Be6SiO8 in Pmn21 by HSE06 hybrid DFT => calculated band gap 8.5 eV
cubic SrLaAlSiO6 in #216 by HSE06 hybrid DFT => calculated band gap 5.9 eV
monoclinic ordered Zr0.5Ti0.5O2 in #7 by DD-r²SCANH with spin-orbit coupling => calculated band gap 5.0 eV [experimental value: Zr0.5Ti0.5O2 (alloy, Pbcn): band gap 3.65 eV (diffuse reflectance at room temperature)]
rhombohedral MnGaAl2Sb3Se in #160 by HSE06 hybrid DFT => calculated band gap 1.3 eV
orthorhombic Cs3Ag in #63, non-spin-polarized by r2SCAN meta-GGA => calculated band gap 0.0 eV
orthorhombic Zn7CoTe8 in #25 by HSE06 hybrid DFT => calculated band gap 2.1 eV
rhombohedral Sc2SeS2 in #166 by HSE06+D3 => calculated band gap 2.5 eV
δ-WO3 by r²SCANh => calculated band gap 2.9 eV [experimental value: band gap 2.75 eV (triclinic delta)]
CdSiN2 in I-42d by HSE06 hybrid DFT => calculated band gap 3.1 eV
Lu2Au3Al5 in Cmc21 by r2SCAN meta-GGA => calculated band gap 0.0 eV
cubic ScIr3H in #221 by r2SCAN meta-GGA => calculated band gap 0.0 eV
tetragonal NbV3O10 in #115 by TASK => calculated band gap 1.8 eV
orthorhombic OsAlP in #41 by HSE06 hybrid DFT => calculated band gap 1.2 eV
chalcopyrite MgSnAs2 in I-42d by HSE06+D3 => calculated band gap 1.5 eV
cubic Cs2MnAl(CN)6 in #225 by DD-r²SCANH with spin-orbit coupling => calculated band gap 5.7 eV
triclinic HgReO4 in #2 by HSE06 hybrid DFT => calculated band gap 3.3 eV
orthorhombic CuInS2 in #26 by HSE06 hybrid DFT => calculated band gap 1.2 eV [experimental value: CuInS2 (I-42d): band gap 1.54 eV (direct)]
LiAg2PO4 in Pmn21 by HSE06 hybrid DFT => calculated band gap 2.7 eV
half-Heusler MgPtSb in #216 by r2SCAN meta-GGA => calculated band gap 0.0 eV
trigonal CaHf4TiCo4NiSb6 in #156 by r2SCAN meta-GGA (remark: without spin-orbit coupling) => calculated band gap 0.0 eV
orthorhombic K2LiSbSe2S2 in #42 by r²SCAN+rVV10 => calculated band gap 2.1 eV
cubic BAs by HSE06 hybrid DFT => calculated band gap 1.8 eV [experimental value: band gap 1.82 eV (zincblende)]
hexagonal La5Si3O13 in #176 by HSE06 hybrid DFT => calculated band gap 0.5 eV
tetragonal MgAl2O4 in #122 by r2SCAN meta-GGA => calculated band gap 4.2 eV
orthorhombic Sr2CaTi3Pd6Sb6 in #43 by r2SCAN meta-GGA => calculated band gap 0.4 eV
cubic Gd2W3O12 in #198 by r2SCAN meta-GGA => calculated band gap 5.2 eV
tetragonal Li6Mg2ZnSi3Te12 in #82 by HSE06 hybrid DFT => calculated band gap 2.5 eV
Ga2IrNb3O12 in P21/c by HSE06 hybrid DFT => calculated band gap 1.7 eV
Be15Cr2O18 in P-31m by r²SCAN+U => calculated band gap 2.2 eV
monoclinic ordered In0.75Ga0.25Se0.25S0.75 in #11 by r²SCAN+rVV10 => calculated band gap 1.7 eV
hexagonal HoCo3B2 in #191 by DFT (PBEsol) (remark: 4f levels left out) => calculated band gap 0.0 eV
AgAu4I4Cl in I212121 by HSEsol => calculated band gap 2.6 eV